Relaxed structures from a DFT study of Mn on Sb's site in Sb2S3 (Pnma)

They can include metastable forms and reference structures, such as a clean host or a free molecule. Learned potentials proposed many of the starting structures, and made any amorphous part.

A periodic cell (MnS36Sb23, net moment 4 μB), relaxed in HSE06:
60
Lattice="0 0 -11.2231 0 -11.4668 0 -11.522 0 0" pbc="T T T"
Sb -9.657 -6.913 -10.651
Sb -1.835 -6.916 -10.648
Sb -5.744 -6.963 -10.415
S -5.793 -1.473 -10.132
S -1.969 -1.453 -10.128
S -9.62 -1.435 -10.132
S -9.811 -9.237 -9.755
S -1.681 -9.236 -9.757
S -5.77 -9.209 -9.458
Sb -3.871 -2.553 -8.887
Sb -7.713 -2.541 -8.894
Sb -0.026 -2.516 -8.901
S -3.8 -6.367 -8.751
S -11.507 -6.298 -8.82
S -7.703 -6.341 -8.755
S -7.703 -0.568 -7.349
S -3.86 -0.574 -7.35
S -0.018 -0.552 -7.345
Sb -7.675 -8.278 -7.231
Sb -3.819 -8.295 -7.208
Sb -11.502 -8.216 -7.189
S -9.614 -3.445 -6.574
S -5.773 -3.441 -6.586
S -1.924 -3.446 -6.58
S -5.741 -7.305 -5.954
S -9.588 -7.174 -5.94
S -1.9 -7.18 -5.945
Sb -9.622 -1.191 -5.625
Sb -5.786 -1.202 -5.613
Sb -1.95 -1.194 -5.626
Sb -11.52 -4.537 -4.828
Sb -7.687 -4.544 -4.839
Sb -3.833 -4.544 -4.836
S -7.734 -10.086 -4.458
S -3.791 -10.096 -4.467
S -0.009 -10.004 -4.542
S -7.682 -2.303 -3.872
S -3.861 -2.3 -3.876
S -0.01 -2.298 -3.851
Sb -1.908 -8.951 -3.264
Sb -9.633 -8.944 -3.258
Sb -5.767 -9.047 -3.218
S -9.592 -5.153 -3.097
S -5.76 -5.201 -3.109
S -1.931 -5.152 -3.096
S -5.744 -10.993 -1.704
S -9.841 -10.826 -1.578
S -1.689 -10.833 -1.572
Sb -9.578 -3.165 -1.58
Sb -5.753 -3.231 -1.571
Sb -1.925 -3.166 -1.575
S -11.51 -7.66 -1.189
S -7.668 -8.076 -1.019
S -3.841 -8.072 -1.006
S -7.678 -4.282 -0.315
S -3.821 -4.283 -0.313
S -11.509 -4.187 -0.304
Mn -11.516 -9.855 -0.152
Sb -7.768 -10.3 -0.001
Sb -3.743 -10.305 -0.006

A periodic cell (MnS36Sb23, charge -1, net moment 5 μB), relaxed in HSE06 with forces of up to 0.10 eV/Å left:
60
Lattice="0 0 -11.2231 0 -11.4668 0 -11.522 0 0" pbc="T T T"
Sb -9.642 -6.951 -10.632
Sb -1.848 -6.946 -10.627
Sb -5.741 -6.924 -10.375
S -5.795 -1.477 -10.118
S -1.963 -1.455 -10.124
S -9.63 -1.437 -10.129
S -9.694 -9.195 -9.629
S -1.805 -9.194 -9.632
S -5.752 -9.154 -9.419
Sb -3.87 -2.557 -8.883
Sb -7.721 -2.547 -8.889
Sb -0.029 -2.526 -8.894
S -11.51 -6.271 -8.824
S -7.676 -6.264 -8.739
S -3.817 -6.274 -8.735
S -7.708 -0.57 -7.348
S -3.858 -0.576 -7.349
S -0.02 -0.557 -7.344
Sb -11.498 -8.193 -7.23
Sb -7.661 -8.234 -7.248
Sb -3.815 -8.243 -7.237
S -9.619 -3.445 -6.573
S -5.776 -3.436 -6.591
S -1.926 -3.445 -6.578
S -9.595 -7.159 -5.951
S -1.881 -7.161 -5.953
S -5.733 -7.252 -5.943
Sb -9.628 -1.191 -5.618
Sb -5.791 -1.193 -5.611
Sb -1.952 -1.192 -5.62
Sb -7.693 -4.552 -4.847
Sb -3.839 -4.554 -4.843
Sb -0.004 -4.547 -4.831
S -7.709 -10.069 -4.539
S -3.822 -10.082 -4.533
S -0.006 -10.059 -4.524
S -7.69 -2.304 -3.882
S -3.859 -2.303 -3.886
S -0.011 -2.302 -3.855
Sb -5.768 -9.061 -3.25
Sb -9.611 -9.021 -3.239
Sb -1.926 -9.03 -3.239
S -9.594 -5.156 -3.101
S -5.763 -5.183 -3.111
S -1.935 -5.153 -3.1
S -5.758 -10.989 -1.72
S -9.673 -10.939 -1.651
S -1.836 -10.941 -1.641
Sb -9.583 -3.157 -1.592
Sb -5.755 -3.203 -1.577
Sb -1.926 -3.155 -1.587
S -11.508 -7.725 -1.146
S -7.667 -8.071 -1.017
S -3.838 -8.073 -1.012
S -7.675 -4.262 -0.329
S -3.829 -4.263 -0.327
S -11.513 -4.182 -0.319
Mn -11.509 -9.951 -0.135
Sb -7.777 -10.301 -0.018
Sb -3.725 -10.299 -0.005

A periodic cell (MnS36Sb23, charge -2, net moment 2 μB), relaxed in HSE06:
60
Lattice="0 0 -11.2231 0 -11.4668 0 -11.522 0 0" pbc="T T T"
Sb -7.839 -10.288 -11.211
Sb -1.805 -6.956 -10.665
Sb -9.634 -6.906 -10.669
Sb -5.723 -6.942 -10.354
S -9.592 -1.418 -10.18
S -5.78 -1.511 -10.147
S -1.979 -1.489 -10.149
S -9.76 -9.218 -9.715
S -1.729 -9.22 -9.707
S -5.759 -9.171 -9.398
Sb -0.014 -2.531 -8.957
Sb -7.758 -2.573 -8.935
Sb -3.886 -2.571 -8.875
S -11.491 -6.291 -8.837
S -7.682 -6.292 -8.729
S -3.812 -6.308 -8.721
S -7.742 -0.593 -7.394
S -3.865 -0.57 -7.397
S -0.004 -0.569 -7.399
Sb -7.652 -8.261 -7.251
Sb -3.81 -8.271 -7.234
Sb -11.491 -8.21 -7.225
S -9.629 -3.468 -6.553
S -5.793 -3.443 -6.631
S -1.896 -3.443 -6.623
S -9.596 -7.17 -5.952
S -1.871 -7.171 -5.964
S -5.732 -7.301 -5.936
Sb -1.964 -1.198 -5.653
Sb -9.644 -1.197 -5.647
Sb -5.806 -1.214 -5.637
Sb -7.686 -4.532 -4.812
Sb -3.836 -4.532 -4.832
Sb -0.003 -4.509 -4.809
S -7.724 -10.085 -4.487
S -3.783 -10.087 -4.504
S -0.003 -10.053 -4.515
S -3.871 -2.249 -3.973
S -7.667 -2.269 -3.908
S -0.045 -2.26 -3.874
Sb -5.761 -9.068 -3.211
Sb -9.617 -8.999 -3.246
Sb -1.915 -9.007 -3.242
S -9.583 -5.121 -3.089
S -5.73 -5.132 -3.101
S -1.971 -5.11 -3.086
S -5.731 -11.007 -1.722
S -9.781 -10.862 -1.583
S -1.735 -10.873 -1.574
Sb -9.567 -3.155 -1.491
Sb -5.69 -3.189 -1.454
Sb -2.006 -3.157 -1.459
S -11.501 -7.663 -1.151
S -7.654 -8.076 -1.025
S -3.843 -8.086 -1.009
S -7.718 -4.293 -0.299
S -3.86 -4.345 -0.271
S -11.503 -4.189 -0.301
Mn -11.514 -9.905 -0.12
Sb -3.719 -10.331 -0.025

A periodic cell (MnS36Sb23, charge -3, net moment 5 μB), relaxed in HSE06:
60
Lattice="0 0 -11.2231 0 -11.4668 0 -11.522 0 0" pbc="T T T"
S -10.425 -0.942 -10.829
Sb -9.603 -6.979 -10.663
Sb -1.761 -7.031 -10.747
Sb -5.673 -6.911 -10.362
S -2.284 -1.455 -10.224
S -6.022 -1.512 -10.058
S -1.802 -9.267 -9.679
S -9.621 -9.175 -9.614
S -5.736 -9.144 -9.431
Sb -4.049 -2.584 -9.002
Sb -10.889 -2.409 -8.991
S -11.504 -6.301 -8.878
S -7.635 -6.254 -8.773
S -3.788 -6.28 -8.758
Sb -7.887 -2.76 -8.628
Sb -7.62 -8.255 -7.319
Sb -11.472 -8.205 -7.28
Sb -3.803 -8.238 -7.263
S -7.736 -0.681 -7.271
S -3.885 -0.651 -7.306
S -11.318 -0.608 -7.292
S -1.915 -3.549 -6.499
S -5.758 -3.524 -6.383
S -9.518 -3.501 -6.335
S -5.702 -7.233 -5.976
S -1.855 -7.157 -5.992
S -9.576 -7.147 -6.043
Sb -1.93 -1.312 -5.607
Sb -5.704 -1.256 -5.536
Sb -9.579 -1.185 -5.502
S -7.67 -9.959 -4.662
Sb -7.704 -4.586 -4.702
Sb -3.836 -4.588 -4.689
Sb -0.15 -4.609 -4.656
S -11.5 -10.008 -4.565
S -3.794 -10.045 -4.557
S -3.798 -2.273 -3.821
S -0.042 -2.316 -3.786
S -7.626 -2.374 -3.663
Sb -9.555 -8.894 -3.382
Sb -5.738 -9.018 -3.294
Sb -1.904 -9.008 -3.252
S -9.636 -5.219 -3
S -5.69 -5.192 -2.929
S -1.954 -5.124 -2.947
S -9.576 -10.847 -1.893
S -5.785 -10.998 -1.834
S -1.829 -10.958 -1.698
Sb -9.679 -3.141 -1.605
Sb -5.809 -3.164 -1.468
Sb -1.941 -2.989 -1.196
S -7.647 -8.051 -1.082
S -3.808 -8.095 -1.076
S -11.459 -7.923 -1.086
S -7.754 -4.187 -0.264
Sb -7.776 -10.335 -0.194
S -11.511 -4.262 -0.244
S -3.841 -4.297 -0.205
Sb -3.67 -10.348 -0.038
Mn -11.454 -10.239 -0.031

A periodic cell (MnS36Sb23, charge +4), relaxed in HSE06:
60
Lattice="0 0 -11.2231 0 -11.4668 0 -11.522 0 0" pbc="T T T"
Sb -5.777 -7.054 -10.674
Sb -9.643 -6.809 -10.322
Sb -1.921 -6.836 -10.323
S -5.738 -1.452 -10.116
S -9.551 -1.41 -10.12
S -1.934 -1.427 -10.118
S -9.965 -9.242 -9.907
S -1.581 -9.25 -9.889
S -5.789 -9.132 -9.388
Sb -7.653 -2.56 -8.929
Sb -3.812 -2.571 -8.92
Sb -11.494 -2.505 -8.923
S -7.873 -6.31 -8.7
S -3.68 -6.32 -8.684
S -0.013 -6.287 -8.618
S -11.496 -0.561 -7.36
S -7.652 -0.601 -7.357
S -3.825 -0.61 -7.354
Sb -3.902 -8.378 -7.296
Sb -7.678 -8.341 -7.261
Sb -11.52 -8.332 -7.054
S -9.618 -3.502 -6.636
S -5.755 -3.498 -6.585
S -1.902 -3.507 -6.635
S -5.772 -7.285 -6.09
S -9.617 -7.279 -5.777
S -1.909 -7.325 -5.795
Sb -9.58 -1.263 -5.671
Sb -1.91 -1.267 -5.656
Sb -5.743 -1.249 -5.624
Sb -11.509 -4.498 -4.751
Sb -7.678 -4.522 -4.772
Sb -3.824 -4.536 -4.805
S -0.016 -10.118 -4.623
S -7.737 -10.08 -4.503
S -3.826 -10.093 -4.537
S -11.512 -2.257 -3.806
S -7.658 -2.283 -3.818
S -3.829 -2.299 -3.839
Sb -9.638 -8.934 -3.498
Sb -1.919 -8.944 -3.524
Sb -5.766 -9.043 -3.161
S -5.77 -5.201 -3.083
S -9.608 -5.13 -3.046
S -1.903 -5.15 -3.047
S -5.756 -10.987 -1.706
S -9.963 -10.659 -1.522
S -1.609 -10.665 -1.515
Sb -5.759 -3.216 -1.523
Sb -9.595 -3.124 -1.515
Sb -1.913 -3.144 -1.522
S -0.024 -7.881 -1.427
S -7.646 -8.008 -0.994
S -3.898 -8.017 -0.985
Mn -0.022 -9.536 -0.389
S -7.703 -4.305 -0.317
S -3.811 -4.315 -0.319
S -11.505 -4.237 -0.312
Sb -7.884 -10.273 -0.024
Sb -3.697 -10.289 -0.031

A periodic cell (MnS36Sb23, charge +4), relaxed in HSE06 with forces of up to 0.14 eV/Å left:
60
Lattice="0 0 -11.2231 0 -11.4668 0 -11.522 0 0" pbc="T T T"
Sb -5.794 -7.031 -10.62
Sb -9.674 -6.901 -10.415
Sb -1.947 -6.838 -10.432
S -9.546 -1.449 -10.168
S -1.916 -1.428 -10.178
S -5.728 -1.502 -10.144
S -9.914 -9.287 -9.8
S -1.689 -9.225 -9.806
S -5.723 -9.167 -9.433
Sb -11.497 -2.517 -8.952
Sb -7.651 -2.572 -8.928
Sb -3.793 -2.545 -8.92
S -7.863 -6.372 -8.789
S -3.718 -6.317 -8.707
S -0.025 -6.296 -8.705
S -7.655 -0.616 -7.359
S -11.503 -0.542 -7.372
Sb -3.894 -8.323 -7.274
S -3.799 -0.596 -7.343
Sb -7.75 -8.335 -7.206
Sb -0.013 -8.283 -7.071
S -5.728 -3.483 -6.559
S -9.644 -3.487 -6.548
S -1.826 -3.497 -6.533
S -5.811 -7.269 -6.064
S -9.606 -7.21 -5.873
S -1.89 -7.252 -5.784
Sb -9.552 -1.192 -5.672
Sb -1.887 -1.189 -5.667
Sb -5.737 -1.241 -5.57
Sb -7.661 -4.552 -4.861
Sb -3.827 -4.558 -4.838
Sb -11.507 -4.335 -4.703
S -11.504 -10.022 -4.569
S -7.735 -10.081 -4.499
S -3.804 -10.063 -4.487
S -7.645 -2.311 -3.857
S -3.843 -2.316 -3.842
S -11.502 -2.129 -3.736
Sb -9.606 -8.88 -3.357
Sb -1.861 -8.931 -3.381
Sb -5.773 -9.044 -3.219
S -5.751 -5.252 -3.128
S -9.645 -5.139 -3.108
S -1.835 -5.132 -3.091
S -5.789 -10.983 -1.707
S -1.699 -10.752 -1.581
S -9.865 -10.747 -1.583
Sb -5.755 -3.281 -1.624
Sb -9.592 -3.148 -1.533
Sb -1.909 -3.136 -1.531
S -0.157 -7.857 -1.368
S -7.658 -8.034 -0.96
S -3.898 -8.025 -1.004
S -7.695 -4.324 -0.351
S -3.794 -4.313 -0.36
S -11.503 -4.194 -0.292
Mn -0.05 -9.81 -0.21
Sb -7.83 -10.315 -0.022
Sb -3.81 -10.279 -0.003

A periodic cell (MnS36Sb23, charge +2), relaxed in HSE06:
60
Lattice="0 0 -11.2231 0 -11.4668 0 -11.522 0 0" pbc="T T T"
Sb -5.79 -7.039 -10.599
Sb -9.6 -6.798 -10.374
Sb -1.985 -6.824 -10.407
S -5.769 -1.466 -10.165
S -9.579 -1.412 -10.157
S -1.964 -1.435 -10.149
S -9.947 -9.237 -9.902
S -1.573 -9.232 -9.884
S -5.826 -9.183 -9.426
Sb -7.68 -2.529 -8.928
Sb -3.854 -2.548 -8.916
Sb -0.002 -2.491 -8.942
S -3.733 -6.39 -8.71
S -7.841 -6.347 -8.691
S -0.008 -6.288 -8.664
Sb -7.664 -8.4 -7.258
S -11.513 -0.574 -7.332
S -7.668 -0.589 -7.333
S -3.848 -0.596 -7.335
Sb -3.859 -8.43 -7.23
Sb -11.516 -8.32 -7.153
S -9.578 -3.5 -6.577
S -5.749 -3.489 -6.564
S -1.91 -3.497 -6.588
S -5.758 -7.315 -6.086
S -1.928 -7.316 -5.88
S -9.61 -7.305 -5.833
Sb -9.595 -1.256 -5.637
Sb -5.752 -1.252 -5.606
Sb -1.924 -1.257 -5.633
Sb -11.501 -4.566 -4.823
Sb -7.672 -4.57 -4.838
Sb -3.813 -4.569 -4.837
S -0.026 -10.099 -4.611
S -7.737 -10.055 -4.453
S -3.82 -10.049 -4.528
S -7.646 -2.357 -3.833
S -11.514 -2.334 -3.85
S -3.844 -2.347 -3.848
Sb -9.664 -8.91 -3.489
Sb -1.914 -8.915 -3.498
Sb -5.774 -9.001 -3.128
S -5.735 -5.286 -3.102
S -9.59 -5.204 -3.091
S -1.894 -5.208 -3.087
S -5.721 -10.974 -1.705
Sb -5.735 -3.328 -1.579
Sb -9.57 -3.213 -1.584
Sb -1.895 -3.225 -1.567
S -9.98 -10.639 -1.533
S -1.598 -10.637 -1.521
S -11.511 -7.827 -1.356
S -7.667 -8.009 -0.992
S -3.882 -8.009 -0.949
Mn -0.011 -9.517 -0.362
S -7.688 -4.334 -0.287
S -3.763 -4.349 -0.273
S -11.481 -4.239 -0.288
Sb -7.867 -10.284 -0.022
Sb -3.688 -10.304 -0.016

A periodic cell (MnS36Sb23, charge -4), relaxed in HSE06 with forces of up to 0.13 eV/Å left:
60
Lattice="0 0 -11.2231 0 -11.4668 0 -11.522 0 0" pbc="T T T"
Sb -9.642 -6.956 -10.764
Sb -1.77 -6.995 -10.808
S -10.518 -0.79 -10.824
Sb -5.673 -6.983 -10.419
S -2.295 -1.478 -10.174
S -6.033 -1.497 -10.002
S -1.566 -9.333 -9.882
S -9.693 -9.196 -9.79
S -5.723 -9.182 -9.406
Sb -4.061 -2.614 -8.968
Sb -10.925 -2.347 -9.048
S -11.495 -6.297 -8.931
S -3.719 -6.378 -8.817
S -7.608 -6.29 -8.803
Sb -7.888 -2.768 -8.67
Sb -7.576 -8.278 -7.382
Sb -3.756 -8.293 -7.286
Sb -11.44 -8.187 -7.305
S -3.899 -0.666 -7.278
S -11.374 -0.596 -7.279
S -7.761 -0.706 -7.241
S -1.933 -3.555 -6.445
S -9.592 -3.511 -6.308
S -5.768 -3.533 -6.348
S -9.553 -7.126 -6.079
S -5.659 -7.312 -6.016
S -1.835 -7.162 -6.02
Sb -1.988 -1.292 -5.617
Sb -5.766 -1.276 -5.475
Sb -9.623 -1.181 -5.51
Sb -7.769 -4.586 -4.656
Sb -3.86 -4.579 -4.664
S -11.472 -9.976 -4.594
S -7.696 -10 -4.631
Sb -0.125 -4.599 -4.594
S -3.735 -10.121 -4.514
S -3.83 -2.274 -3.781
S -7.643 -2.344 -3.673
S -0.069 -2.314 -3.705
Sb -9.544 -8.86 -3.398
Sb -5.727 -9.121 -3.231
Sb -1.875 -9.044 -3.244
S -5.745 -5.168 -2.9
S -9.637 -5.146 -2.931
S -1.979 -5.121 -2.887
S -5.8 -11.078 -1.826
S -9.706 -10.749 -1.822
S -1.575 -10.909 -1.61
Sb -9.734 -2.977 -1.539
Sb -5.843 -3.135 -1.432
Sb -1.981 -3.001 -1.235
S -7.599 -8.078 -1.093
S -3.787 -8.136 -1.07
S -11.443 -7.967 -1.086
S -11.51 -4.213 -0.252
Sb -7.863 -10.357 -0.178
Mn -11.359 -10.125 -0.208
S -3.89 -4.286 -0.181
S -7.789 -4.118 -0.221
Sb -3.462 -10.396 -0.007

A periodic cell (MnS36Sb23, charge -4, net moment 4 μB), relaxed in HSE06:
60
Lattice="0 0 -11.2231 0 -11.4668 0 -11.522 0 0" pbc="T T T"
S -10.432 -0.952 -10.837
Sb -9.62 -7.008 -10.692
Sb -1.776 -7.034 -10.701
Sb -5.68 -6.926 -10.372
S -2.277 -1.467 -10.192
S -6.014 -1.527 -10.035
S -1.8 -9.282 -9.692
S -9.644 -9.197 -9.641
S -5.736 -9.165 -9.459
Sb -4.042 -2.609 -8.986
Sb -10.903 -2.431 -9.012
S -11.508 -6.322 -8.862
S -7.602 -6.263 -8.758
S -3.762 -6.313 -8.755
Sb -7.893 -2.789 -8.622
Sb -7.599 -8.24 -7.271
S -7.741 -0.693 -7.282
S -3.887 -0.662 -7.297
S -11.329 -0.622 -7.304
Sb -11.46 -8.214 -7.236
Sb -3.767 -8.24 -7.199
S -1.914 -3.549 -6.482
S -5.766 -3.535 -6.38
S -9.531 -3.507 -6.329
S -5.692 -7.211 -5.961
S -9.59 -7.137 -6.036
S -1.887 -7.16 -5.946
Sb -1.958 -1.312 -5.591
Sb -5.724 -1.269 -5.535
Sb -9.596 -1.169 -5.524
S -7.645 -9.979 -4.703
Sb -7.713 -4.59 -4.688
Sb -3.825 -4.596 -4.661
S -3.787 -10.051 -4.582
S -11.465 -10.009 -4.608
Sb -0.14 -4.607 -4.639
S -3.799 -2.266 -3.803
S -0.034 -2.314 -3.769
S -7.617 -2.373 -3.653
Sb -9.569 -8.906 -3.456
Sb -5.766 -9.012 -3.37
Sb -1.931 -9.013 -3.301
S -9.635 -5.21 -2.982
S -5.687 -5.186 -2.906
S -1.958 -5.115 -2.925
S -9.558 -10.834 -1.913
S -5.788 -10.967 -1.847
S -1.843 -10.944 -1.726
Sb -9.685 -3.108 -1.596
Sb -5.809 -3.15 -1.453
Sb -1.942 -2.967 -1.183
S -3.802 -8.077 -1.078
S -7.633 -8.026 -1.065
S -11.446 -7.891 -1.106
S -11.5 -4.254 -0.251
S -7.753 -4.174 -0.257
Sb -7.761 -10.311 -0.198
S -3.835 -4.286 -0.194
Sb -3.691 -10.312 -0.053
Mn -11.44 -10.219 -0.104

A periodic cell (MnS36Sb23, charge +4, net moment 2 μB), relaxed in HSE06 with forces of up to 0.22 eV/Å left:
60
Lattice="0 0 -11.2231 0 -11.4668 0 -11.522 0 0" pbc="T T T"
Sb -3.862 -10.286 -11.208
Sb -5.841 -7.049 -10.644
Sb -9.708 -6.918 -10.434
Sb -1.986 -6.881 -10.446
S -9.543 -1.478 -10.194
S -1.926 -1.485 -10.193
S -5.733 -1.567 -10.119
S -9.933 -9.294 -9.807
S -1.731 -9.26 -9.792
S -5.774 -9.221 -9.53
Sb -7.654 -2.659 -8.973
Sb -3.802 -2.651 -8.958
Sb -11.491 -2.557 -8.991
S -7.849 -6.416 -8.817
S -3.785 -6.366 -8.746
S -0.045 -6.3 -8.739
S -7.68 -0.724 -7.387
S -3.748 -0.707 -7.378
S -11.478 -0.551 -7.407
Sb -7.748 -8.362 -7.183
Sb -3.856 -8.321 -7.206
Sb -0.035 -8.288 -7.101
S -5.706 -3.524 -6.546
S -9.773 -3.524 -6.38
S -1.667 -3.53 -6.373
S -5.816 -7.265 -6.051
S -9.606 -7.212 -5.92
S -1.954 -7.227 -5.867
Sb -9.529 -1.106 -5.698
Sb -1.881 -1.096 -5.71
Sb -5.701 -1.297 -5.49
Sb -7.618 -4.578 -4.847
Sb -3.811 -4.576 -4.85
S -0.017 -9.955 -4.604
S -7.755 -10.079 -4.53
S -3.802 -10.089 -4.48
Sb -11.474 -3.949 -4.504
S -7.6 -2.322 -3.889
S -3.84 -2.325 -3.884
S -11.478 -1.818 -3.587
Sb -9.627 -8.854 -3.378
Sb -1.895 -8.97 -3.289
Sb -5.791 -9.062 -3.226
S -9.727 -5.055 -3.167
S -1.694 -5.052 -3.15
S -5.721 -5.262 -3.124
S -5.827 -11.018 -1.734
S -1.7 -10.795 -1.574
S -9.896 -10.719 -1.611
Sb -5.721 -3.256 -1.64
Sb -9.543 -3.049 -1.445
Sb -1.879 -3.044 -1.438
S -0.132 -7.857 -1.313
S -3.906 -8.066 -1.047
S -7.687 -8.046 -1.021
S -7.687 -4.354 -0.389
S -3.737 -4.339 -0.382
S -11.462 -4.167 -0.268
Mn -0.065 -9.817 -0.21
Sb -7.821 -10.309 -0.051

A periodic cell (MnS36Sb23, charge +2, net moment 2 μB), relaxed in HSE06:
60
Lattice="0 0 -11.2231 0 -11.4668 0 -11.522 0 0" pbc="T T T"
Sb -5.802 -7 -10.553
Sb -9.66 -6.852 -10.514
Sb -1.945 -6.875 -10.508
S -9.577 -1.417 -10.125
S -5.739 -1.449 -10.137
S -1.9 -1.423 -10.121
S -9.866 -9.23 -9.785
S -1.703 -9.231 -9.767
S -5.822 -9.197 -9.487
Sb -11.501 -2.515 -8.906
Sb -7.664 -2.527 -8.908
Sb -3.815 -2.534 -8.904
S -7.804 -6.354 -8.774
S -3.788 -6.385 -8.765
S -0.022 -6.282 -8.763
S -11.489 -0.554 -7.327
S -7.651 -0.565 -7.341
S -3.819 -0.57 -7.341
Sb -7.721 -8.305 -7.231
Sb -3.846 -8.327 -7.197
Sb -0.011 -8.25 -7.149
S -9.562 -3.459 -6.571
S -5.731 -3.461 -6.576
S -1.896 -3.457 -6.578
S -5.78 -7.276 -6.03
S -9.611 -7.198 -5.911
S -1.939 -7.201 -5.926
Sb -9.564 -1.212 -5.63
Sb -5.726 -1.219 -5.618
Sb -1.892 -1.215 -5.625
Sb -7.651 -4.558 -4.831
Sb -3.788 -4.555 -4.836
Sb -11.48 -4.539 -4.829
S -0.049 -9.983 -4.569
S -7.777 -10.068 -4.469
S -3.824 -10.075 -4.5
S -11.495 -2.298 -3.836
S -7.628 -2.326 -3.827
S -3.826 -2.318 -3.84
Sb -9.674 -8.898 -3.317
Sb -1.945 -8.888 -3.344
Sb -5.799 -9.036 -3.23
S -9.581 -5.168 -3.09
S -5.729 -5.24 -3.105
S -1.884 -5.17 -3.09
S -5.763 -10.983 -1.717
S -9.906 -10.749 -1.57
S -1.718 -10.746 -1.571
Sb -5.736 -3.274 -1.593
Sb -9.566 -3.182 -1.589
Sb -1.893 -3.192 -1.574
S -0.035 -7.815 -1.167
S -7.685 -8.046 -1.012
S -3.9 -8.044 -0.987
S -7.666 -4.284 -0.323
S -3.78 -4.3 -0.317
S -11.48 -4.217 -0.314
Mn -0.046 -9.831 -0.16
Sb -7.797 -10.282 -0.001
Sb -3.809 -10.302 -0.02

A periodic cell (MnS36Sb23, charge -2, net moment 4 μB), relaxed in HSE06:
60
Lattice="0 0 -11.2231 0 -11.4668 0 -11.522 0 0" pbc="T T T"
Sb -1.824 -6.977 -10.651
Sb -9.635 -6.921 -10.624
Sb -5.73 -6.911 -10.348
S -5.762 -1.488 -10.153
S -9.606 -1.404 -10.188
S -1.949 -1.477 -10.145
S -9.686 -9.192 -9.628
S -1.796 -9.203 -9.625
S -5.762 -9.152 -9.419
Sb -7.761 -2.55 -8.969
Sb -0.006 -2.528 -8.975
Sb -3.88 -2.555 -8.903
S -11.491 -6.286 -8.82
S -7.678 -6.267 -8.726
S -3.828 -6.28 -8.719
S -7.742 -0.593 -7.387
S -3.861 -0.575 -7.387
S 0.001 -0.581 -7.387
Sb -3.819 -8.257 -7.237
Sb -11.493 -8.215 -7.229
Sb -7.656 -8.248 -7.242
S -5.791 -3.452 -6.62
S -1.895 -3.453 -6.606
S -9.618 -3.477 -6.535
S -1.877 -7.176 -5.969
S -5.737 -7.257 -5.936
S -9.593 -7.175 -5.947
Sb -9.642 -1.197 -5.644
Sb -5.801 -1.218 -5.639
Sb -1.964 -1.211 -5.638
Sb -11.52 -4.523 -4.816
Sb -7.68 -4.522 -4.831
Sb -3.834 -4.539 -4.821
S -7.712 -10.058 -4.518
S -3.816 -10.055 -4.54
S -0.006 -10.066 -4.517
S -3.863 -2.254 -3.952
S -7.668 -2.272 -3.89
S -0.041 -2.276 -3.862
Sb -5.769 -9.021 -3.257
Sb -9.619 -9.009 -3.246
Sb -1.926 -9.019 -3.246
S -9.582 -5.136 -3.085
S -5.724 -5.138 -3.088
S -1.962 -5.128 -3.075
S -5.739 -10.972 -1.745
S -9.698 -10.915 -1.638
S -1.834 -10.933 -1.643
Sb -9.569 -3.165 -1.527
Sb -5.697 -3.194 -1.466
Sb -1.965 -3.176 -1.468
S -11.509 -7.742 -1.106
S -7.666 -8.065 -1.028
S -3.83 -8.076 -1.014
S -7.715 -4.267 -0.298
S -3.856 -4.319 -0.267
S -11.505 -4.204 -0.305
Sb -3.767 -10.329 -0.052
Mn 0.001 -9.977 -0.097
Sb -7.801 -10.28 -0.006

A periodic cell (MnS36Sb23, charge -4, net moment 4 μB), relaxed in HSE06:
60
Lattice="0 0 -11.2231 0 -11.4668 0 -11.522 0 0" pbc="T T T"
Sb -3.634 -10.435 -11.177
Sb -1.906 -7.04 -10.757
Sb -9.653 -6.953 -10.527
Sb -5.723 -6.968 -10.272
S -2.094 -1.323 -10.349
S -5.726 -1.452 -10.239
S -9.611 -1.353 -10.226
S -1.776 -9.248 -9.679
S -9.693 -9.218 -9.616
S -5.765 -9.223 -9.416
Sb -11.05 -3.184 -9.393
Sb -8.143 -3.144 -9.344
Sb -3.839 -2.503 -9.177
S -11.502 -6.307 -8.793
S -7.667 -6.314 -8.677
S -3.839 -6.308 -8.689
S -3.841 -0.552 -7.387
S -0.021 -0.574 -7.374
S -7.761 -0.591 -7.349
Sb -11.498 -8.173 -7.098
Sb -3.792 -8.207 -7.078
Sb -7.679 -8.255 -7.04
S -5.777 -3.451 -6.488
S -1.895 -3.461 -6.424
S -9.673 -3.439 -6.41
S -5.779 -7.21 -5.856
S -9.601 -7.117 -5.877
S -1.904 -7.091 -5.908
Sb -5.875 -1.148 -5.759
Sb -1.901 -1.098 -5.786
Sb -9.661 -1.046 -5.781
Sb -7.648 -4.527 -4.782
Sb -0.057 -4.489 -4.843
Sb -3.872 -4.51 -4.644
S -7.7 -9.975 -4.508
S -3.809 -10.012 -4.509
S -0.004 -9.969 -4.512
S -7.69 -2.294 -3.759
S -3.858 -2.284 -3.684
S -0.003 -2.327 -3.658
Sb -9.625 -8.96 -3.208
Sb -5.788 -8.967 -3.228
Sb -1.953 -8.957 -3.229
S -9.553 -5.169 -3.048
S -5.8 -5.153 -2.969
S -1.964 -5.154 -2.973
Sb -9.616 -3.011 -1.924
S -5.763 -10.951 -1.762
S -9.663 -10.915 -1.674
S -1.791 -10.902 -1.672
Sb -2.01 -3.035 -1.592
Sb -5.731 -3.053 -1.459
S -11.503 -7.725 -1.136
S -7.666 -8.076 -1.033
S -3.796 -8.09 -1.003
S -11.49 -4.225 -0.407
S -7.685 -4.278 -0.319
S -3.853 -4.25 -0.286
Mn -11.446 -9.969 -0.128
Sb -7.664 -10.295 -0.023
